Computed values

## tetragonal InCuTe2 in I-42d
LAK results
longitudinal wave velocity vl: 3.58 km/s
transverse sound speed cT: 1.95 km/s
Debye temperature (ΘD): 201 K
lab value: longitudinal speed of sound 3.516 km/s (polycrystal, 295 K, ultrasonic pulse-echo), transverse speed of sound 1.853 km/s (polycrystal, 295 K, ultrasonic pulse-echo), Debye temperature 195 K (calorimetric, specific heat)

## zinc-blende CdS
AM05 results
longitudinal wave velocity vl: 4.16 km/s
transverse sound speed cT: 1.98 km/s
Debye temperature (ΘD): 224 K
lab value: CdS (hexagonal, point group 6mm, P63mc): transverse speed of sound 1800 m/s, or 1.8 km/s (single crystal, shear mode); CdS (wurtzite, P63mc): longitudinal speed of sound 4.24 km/s, Debye temperature 219 K (0 K)

## monoclinic CsH2PO4 in P21/m
PBE+D3 results
longitudinal wave velocity vl: 3.37 km/s
transverse sound speed cT: 1.77 km/s
Debye temperature (ΘD): 227 K

## TiRh3 in Pm-3m
RPBE results
longitudinal wave velocity vl: 6.09 km/s
transverse sound speed cT: 3.46 km/s
Debye temperature (ΘD): 466 K
lab value: Debye temperature 526 K (calorimetric)

## cubic AuNb3 in Pm-3n
PBE+D3 results
longitudinal wave velocity vl: 5.07 km/s
transverse sound speed cT: 2.48 km/s
Debye temperature (ΘD): 312 K
lab value: Debye temperature 280 K (A15, calorimetric)

## hcp Cd in P63/mmc
rVV10 results
longitudinal wave velocity vl: 2.50 km/s
transverse sound speed cT: 0.981 km/s
Debye temperature (ΘD): 115 K
lab value: longitudinal speed of sound 2800 m/s (typical value), transverse speed of sound 1.5 km/s (293 K, isotropic solid), Debye temperature 210 K (hcp)

## CsCl-type RhHf
PBEsol results
longitudinal wave velocity vl: 4.02 km/s
transverse sound speed cT: 1.27 km/s
Debye temperature (ΘD): 147 K
lab value: RhHf (phase not stated): Debye temperature 270 K (calorimetric, annealed 3 h at 1600 C)

## B1 AgBr
RPBE results
longitudinal wave velocity vl: 2.47 km/s
transverse sound speed cT: 0.998 km/s
Debye temperature (ΘD): 112 K
lab value: longitudinal speed of sound 2.9 km/s, Debye temperature 144 K